Calculated properties

## Al5N3PAs in R3m, at 10 GPa
r²SCAN results
remark: doubtful: the cell's symmetry or starting geometry may have kept it from a lower structure
electronic DOS in a window of about ±0.2 eV centered on the Fermi energy: 0.121 states/eV per atom

## monoclinic Ag2MgSiSeTe3 in #8
r²SCAN results
bulk modulus B: 45 GPa

## trigonal SrNiSeO6 in #149
GGA-PBEsol results
Debye temperature (elastic): 492.9 K

## tetragonal AgAlGeS4 in #82
LDA results
formation energy from the elements: -0.65 eV atom⁻¹

## monoclinic LuInSc2Tl4Se8 in #12
r²SCAN results
reflectance R at λ = 589 nm: 31.53 %
refractive index at 589 nm: 3.547
imaginary part of the refractive index at 589 nm: 0.213
refractive index at 193 nm: 1.158
imaginary part of the refractive index at 193 nm: 2.010

## orthorhombic In3PAs2 in #44, +0.8% equibiaxial strain in (001)
r²SCAN results
strain energy E_s: 0.887 meV per atom
mean biaxial stress (tension positive): 0.657 GPa

## tetragonal Ir3Si in #140, +1.5% equibiaxial strain in (001)
PET-OMAD-S (machine-learned potential) results
mean atomic volume: 13.8 Å^3/atom

## YTiGe in I4/mmm
PET-OMat-S (machine-learned potential) results
mean atomic volume: 21.1 Å^3/atom
observed: volume = 20.85 Å³/atom (diffraction)